Computed values

Q: What does PBEsol give for Ta2Nb2AsN3 [Pmm2] (remark: without LO-TO splitting)?
A: The ω<sub>max</sub>(Γ) is 544 cm-1.

Q: What does PBEsol give for CsRbHOCl [P1] (-0.75% biaxial strain in the (001) plane) (remark: without LO-TO splitting)?
A: The ω<sub>max</sub>(Γ) is 3641 cm-1.

Task: estimate the r2SCAN result for RhCu2Ga [P4/mmm] (remark: without LO-TO splitting).
Answer: ω<sub>max</sub>(Γ) 246 cm-1

Q: What does PBEsol give for BeZn4Se3Te2 [Imm2] (-1.5% uniaxial strain along [010], other dimensions held) (remark: without LO-TO splitting)?
A: The ω<sub>max</sub>(Γ) is 490 cm-1.

Q: What does r²SCAN+rVV10 give for LiMn<sub>3</sub>S<sub>4</sub>F<sub>2</sub> [P-3m1] (+2% uniaxial strain along [11-20], other dimensions held) (remark: without LO-TO splitting)?
A: The ω<sub>max</sub>(Γ) is 375 cm-1.

Task: estimate the rVV10 result for SnSe [P3m1] (+2.4% biaxial strain in the (0001) plane, other dimensions held) (remark: doubtful: it relaxed to a cell whose proportions differ from the given one's by over 8%; without LO-TO splitting).
Answer: ω<sub>max</sub>(Γ) 160 cm-1

Task: estimate the PET-MAD-S 1.6 (machine-learned potential) result for TaWGeSi<sub>3</sub> [P4mm] (-1.6% biaxial strain in the (100) plane) (remark: without LO-TO splitting).
Answer: ω<sub>max</sub>(Γ) 380 cm-1

Task: estimate the PBEsol result for CoNi<sub>2</sub>Cu [P4/mmm] (remark: without LO-TO splitting).
Answer: ω<sub>max</sub>(Γ) 300 cm-1

Task: estimate the PBEsol result for ordered Ge<sub>0.25</sub>Si<sub>0.75</sub> [P-4m2] (at 1.5 GPa) (remark: without LO-TO splitting).
Answer: ω<sub>max</sub>(Γ) 496 cm-1
As measured, Ge0.25Si0.75 (diamond-type random alloy, Fd-3m) has a highest zone-centre phonon of 502 cm⁻¹ (film, 300 K, Raman scattering).

Q: What does PBEsol give for gamma-Si<sub>3</sub>N<sub>4</sub> [Fd-3m] (remark: without LO-TO splitting)?
A: The ω<sub>max</sub>(Γ) is 954 cm-1.
In the lab, Si3N4 (P63/m) shows a highest zone-centre phonon of 1047 cm⁻¹ (Raman).

Q: What does r2SCAN give for Ti<sub>2</sub>W<sub>3</sub> [R-3m] (+1% biaxial strain in the (0001) plane) (remark: without LO-TO splitting)?
A: The ω<sub>max</sub>(Γ) is 273 cm-1.

Q: What does r2SCAN give for InNbO4 [P21212] (remark: without LO-TO splitting)?
A: The ω<sub>max</sub>(Γ) is 804 cm-1.
When InNbO4 (P2/c) is measured, the highest zone-centre phonon is 817 cm⁻¹ (powder, Raman spectroscopy).

Q: What does Stillinger-Weber (force field) give for CdHg<sub>4</sub>Se<sub>3</sub>Te<sub>2</sub> [Imm2] (-0.8% biaxial strain in the (001) plane) (remark: without LO-TO splitting)?
A: The ω<sub>max</sub>(Γ) is 234 cm-1.

Q: What does r2SCAN give for RbKBaSrI<sub>6</sub> [R3] (remark: without LO-TO splitting)?
A: The ω<sub>max</sub>(Γ) is 117 cm-1.

Task: estimate the r2SCAN result for Mg<sub>3</sub>Zn<sub>3</sub>S<sub>2</sub>Te<sub>3</sub>Se [Cm] (-2% uniaxial strain along [010]) (remark: without LO-TO splitting).
Answer: ω<sub>max</sub>(Γ) 336 cm-1

Task: estimate the PBEsol result for NaSrSCl [R3m] (remark: without LO-TO splitting).
Answer: ω<sub>max</sub>(Γ) 224 cm-1